lacunar spinel Mo₄AlS₈ (No. 216), biaxially strained by +1.5% in the (001) plane
functional: HSE06
largest single-site spin moment (m_max): 0.246 μB

tetragonal PbTiO3 (P4mm)
functional: GW (G₀W₀@PBE)
calculated bandgap energy: 3.42 eV

rhombohedral DyScTe₂ (No. 166)
functional: SevenNet-0 (machine-learned potential)
volume: 27.3 Å³/atom

orthorhombic ordered Mo₀.₅W₀.₅O₃ (No. 38), +1.6% biaxial strain in (001), no Poisson relaxation
functional: PBE
strain energy: 7.615 meV/atom
mean in-plane stress σ∥ (positive = tensile): 5.046 GPa

GeBiSbS4, sheet, +1% biaxial strain in its plane
functional: PBE
remark: doubtful
valence band maximum below the vacuum level: 5.79 eV

beta-copper(I) gallium oxide, biaxially strained by -0.5% in the (100) plane
functional: PBEsol
first-shell O bond distance (max.): 1.948 angstrom
(100) out-of-plane strain: 0.630 %

zinc-blende Si₀.₅Ge₀.₅
functional: GFN1-xTB (tight binding)
volume: 23.1 Å³/atom

Cr2GaC MAX phase (P63/mmc)
functional: r2SCAN+rVV10
average DOS within approximately ±0.2 eV of the Fermi level: 0.701 states/eV per atom

Cd2Mn3O8 (C2/m), on the lattice of Zn2Mn3O8
functional: PBEsol
average nearest-neighbor distance: 1.875 angstrom
mean distance between the cadmium site and the 5 closest atoms: 2.147 angstrom

cubic strontium titanium trioxide, input space group Pmmm, No. 47
functional: r2SCAN
remark: doubtful: it includes the strain energy of another functional's geometry
relative total energy (Pm3̄m phase taken as zero): 0.01 meV/atom

anduoite (ruthenium diarsenide)
functional: r2SCAN
electron effective mass: 0.76 m_0

tetragonal ordered Hf₀.₅Zr₀.₅O₂ (No. 115), biaxially strained by +3% in the (001) plane
functional: PBEsol
strain energy: 33.65 meV/atom
mean in-plane stress σ∥ (positive = tensile): 16.08 GPa

monoclinic ZrS₃ (zirconium trisulphide) (No. 11), biaxially strained by +2% in the (001) plane
functional: LDA
calculated minimum direct band gap: 1.152 eV
experimental value: unstrained ZrS3 (ZrSe3 type, P21/m): smallest direct gap 2.57 eV (single crystal, E perpendicular to b, optical absorption)

monoclinic ordered YBiSe₁.₅Te₁.₅ (No. 8)
functional: r2SCAN+D3(BJ)
volume: 31.4 Å³/atom

RhIrO4 (Cmmm), +3.38% shear strain between [100] and [001]
functional: r2SCAN
average nearest-neighbor distance: 1.957 angstrom
shortest O nearest-neighbour distance: 1.939 angstrom
first-shell O bond distance (max.): 2.009 angstrom

cubic perovskite lead metastannate
functional: GLLB-SC
hole effective mass mh* harmonically averaged over directions: 1.040 m_0

orthorhombic Na₂CuP (No. 63), under uniaxial strain of -1.2% in the [100] direction
functional: BLYP+D3
hole effective mass mh* harmonically averaged over directions: 0.599 m_0

tetragonal SnAl₇ (No. 123), keeping the GaAl₇ lattice
functional: PBEsol
incompressibility: 102 GPa

tetragonal YCd₄SbO₄ (No. 123), P = 7.5 GPa
functional: PBE
unit cell dimension a: 4.644 angstrom
cell parameter along the c axis: 7.880 angstrom
mass density: 7.078 g/cm^3
average nearest-neighbor distance: 2.298 angstrom
shortest Sb nearest-neighbour distance: 2.874 angstrom
first-shell Sb bond distance (max.): 2.874 angstrom

trigonal Ca₃SnCl₈ (No. 156)
functional: rev-vdW-DF2
electron effective mass: 0.62 m_0

orthorhombic In₂GaAs₃ (No. 44)
functional: SevenNet-0 (machine-learned potential)
remark: without LO-TO splitting
top zone-centre optical mode: 213 cm^-1

B8 aluminium arsenide
functional: BLYP
average DOS within approximately ±0.2 eV of the Fermi level: 0.238 states/eV per atom
average electron speed at the Fermi level: 5.897 10⁵ m/s

trigonal Zn₃Si₂GeN₆ (No. 157), under uniaxial strain of +0.8% in the [112̄0] direction
functional: PBE
strain energy: 0.443 meV/atom
longitudinal stress in uniaxial tension (+) or compression (−): 1.742 GPa

WTa3O8 (Pmmm), -0.8% uniaxial strain along [100]
functional: PBE
calculated bandgap energy: 0.00 eV

cubic CaSO₄ (anhydrous calcium sulfate) (No. 216), under uniaxial strain of +0.5% in the [001] direction
functional: PBEsol
volume: 25.2 Å³/atom
experimental value: unstrained CaSO4 (Cmcm): volume 12.72 Å³/atom (diffraction)

hexagonal lanthanum tribromide, biaxially strained by +2.4% in the (0001) plane
functional: vdW-DF2
volume: 34.7 Å³/atom
experimental value: unstrained LaBr3 (P63/m): volume 30.98 Å³/atom (diffraction)

HfTiSi2 (Pmc21), -3% uniaxial strain along [010]
functional: revTPSS
average DOS within approximately ±0.2 eV of the Fermi level: 0.251 states/eV per atom

cubic VN (vanadium(III) nitride) (No. 216)
functional: PBEsol
ΔEf: -1.00 eV/atom
experimental value: VN (face centred cubic, Fm-3m): formation enthalpy -218 kJ/mol

BaK2S2 (P-3m1), on the lattice of BaAg2S2
functional: PBEsol
average nearest-neighbor distance: 2.805 angstrom
mean distance between the potassium site and the 4 closest atoms: 2.792 angstrom

trigonal GeSSe (No. 156)
functional: PBE+D3(BJ)
C44: 11.35 GPa

tetragonal BaAg₂GeS₄ (No. 121), biaxially strained by +2% in the (001) plane
functional: LAK
calculated minimum direct band gap: 1.818 eV

monoclinic CrMn₃Te₄ (No. 12)
functional: r2SCAN
remark: doubtful: it includes the strain energy of another functional's geometry
ΔEf: -0.48 eV/atom